Computed values

According to r2SCAN+U, wolframite-type MgWO4 [P2/c] has a bulk elastic modulus of 150 GPa. Experiment gives MgWO4 (P2/c) a bulk modulus of 144 GPa (single crystal, high-pressure single-crystal diffraction of Macavei and Schulz). According to r2SCAN, Y3GaO6 [Cmc21, No. 36] has a calculated bandgap of 4.36 eV. In the lab, it shows a band gap of 5.49 eV (powder, UV-visible absorption). According to r2SCAN+rVV10, Bi3ScS6 [R-3, No. 148] has a magnetic moment of 0.00 μB/atom. According to r2SCAN+rVV10, against HSE06's band edges, the zinc interstitial (Zn(i)) in Cu2In2Te3S [C2, No. 5] has a donor CTL below the CB minimum of 0.44 eV and a trap depth of the deepest defect level, relative to the nearest band edge of 0.44 eV. At the r2SCAN level, the (10-11) surface of CoRu3 [P63/mmc] shows a surface energy of 2.97 J/m2. According to r2SCAN, YPdAg [Cmcm] has an average volume per atom of 20.4 Å³ per atom. At the HSE06 level, YBiO3 [R3c] shows a calculated E_g (direct) of 4.52 eV. Experiment gives YBiO3 (defective fluorite-type cubic, Fm-3m) a smallest direct gap of 3.6 eV (film, spectroscopic ellipsometry and optical transmission). At the LDA level, Ca4PdCu3 [Pmm2, No. 25] shows a calculated bandgap of 0.00 eV. At the r2SCAN level, a (012)-oriented LiTa5Ru6 surface [Immm, No. 71] shows a workfunction of 3.85 eV. According to r2SCAN, calcite-type scandium orthoborate has a bulk elastic modulus of 176 GPa. Experiment gives it a bulk modulus of 166 GPa (synchrotron powder XRD in a diamond anvil cell at room temperature). At the r2SCAN level, Zr2CoAs [P21/m, No. 11] shows a ρ_calc of 7.41 g cm⁻³, an energy relative to competing phases of 22 meV/atom, a cohesive energy of 5.57 eV/atom and a D(E_F) of 0.59 per eV per atom. According to r2SCAN, Hf2Sn [P63/mmc] has a shear modulus of 60 GPa and a Young's modulus of 155 GPa. According to r2SCAN, a (01-1)-oriented Mg8Hg3OsS12 surface [P1, No. 1] (remark: may be polar) has a surface energy of 0.52 J/m2. At the r2SCAN+rVV10 level, RbNdTe2 [R-3m] (remark: 4f moments left out) shows a magnetic moment of 0.00 μB/atom. At the r2SCAN+rVV10 level, the (001) surface of GeIr2O6 [C2/m] shows a surface energy of 1.36 J/m2. At the QSGW level, Bi2TeS2 [R3m, No. 160] shows a calculated bandgap of 1.35 eV. According to a search for hops corrected in HSE06 (with a learned potential, which alone relaxed some or all structures), orthorhombic La2CoO4 (ion: Cu, by: interstitial, directions: 1) has a lowest barrier to long-range interstitial Cu migration with the HSE06 hybrid functional of 0.134 eV. At the r2SCAN level, CaZnIn [Pnma, No. 62] shows an average volume per atom of 23.6 Å³ per atom. According to r2SCAN, Cu2Mn3O8 [C2/m, No. 12] has a ρ_calc of 5.37 g cm⁻³, an energy relative to competing phases of 17 meV/atom and a cohesive energy of 4.70 eV/atom. As measured, it has a density of 5.23 g/cm³ (monoclinic, single crystal, directly measured density, not X-ray). At the r2SCAN level, ordered Hg0.2Cd0.8O [I4/m, No. 87] shows a shear modulus of 43 GPa and a Young's modulus of 118 GPa. According to r2SCAN, CaCu2SnSe4 [I-4] has an average volume per atom of 25.9 Å³ per atom. According to r2SCAN, Mn5Fe [Cmmm, No. 65] has a ρ_calc of 6.81 g cm⁻³, an energy relative to competing phases of 47 meV/atom, a cohesive energy of 3.42 eV/atom and a D(E_F) of 0.69 per eV per atom. At the r2SCAN level, LaPtInH2 [P63/mmc, No. 194] shows a heat of formation of -0.77 eV/atom. According to an optimally tuned hybrid (PBE-based, with a spin-orbit correction), SnO(SO4) [C2/c] has a calculated direct–fundamental bandgap difference (optimally tuned hybrid functional) of 0.04 eV. At the r2SCAN+DMFT at 600 K with a fixed double counting, paramagnetic level, Fe5Ga2Si [I4/mmm, No. 139] (double counting: fixed, kelvin: 600) shows a DMFT-calculated electronic gap of the paramagnet of 0.0 eV. At the r2SCAN, harmonic level, pyrochlore yttrium digermanate shows a lowest zone-centre optical mode frequency calculated with r2SCAN (negative if imaginary) of 84 cm^-1, a highest Γ-point phonon frequency without LO-TO splitting (r2SCAN) of 753 cm^-1, a lowest r2SCAN vibrational frequency among modes that double the unit cell (negative for an imaginary mode) of 86 cm^-1, a phonon ω_min (r2SCAN, negative if imaginary, else 0) of 0 cm^-1, a r²SCAN maximum phonon frequency ω_max of 777 cm^-1 and a ⟨ω_ph⟩ (r2SCAN) of 388 cm^-1. At the the study of adsorption in BEEF-vdW (on RPBE's structures) level, the (0001) surface of Sc4IrPt2 [R-3m] shows a BEEF-vdW error estimate for E_ads(H) of 0.10 eV, a σ(E_ads) of CH3 from the BEEF-vdW ensemble of 0.19 eV and a BEEF-vdW ensemble spread of the difference between the H* and CH3* binding energies of 0.25 eV. According to r2SCAN, a neutral nitrogen vacancy defect (Va(N)) in KVN2 [Pbca, No. 61] has a net magnetic moment of the vacancy supercell relative to the pristine supercell of 0.00 μ_B. At the r2SCAN+rVV10 level, LuScO2 [R-3m, No. 166] shows a ρ_calc of 6.65 g cm⁻³, an energy relative to competing phases of 85 meV/atom, a cohesive energy of 6.81 eV/atom and a D(E_F) of 0.17 per eV per atom. At the r2SCAN+rVV10 level, Ga4Bi3As [P-43m, No. 215] shows a magnetic moment of 0.00 μB/atom. At the PBEsol level, Sc7Ga2Te2 [Imm2] shows a bulk elastic modulus of 75 GPa. According to r2SCAN, Zr3Cu4Ga4 [Immm, No. 71] has a bulk elastic modulus of 135 GPa.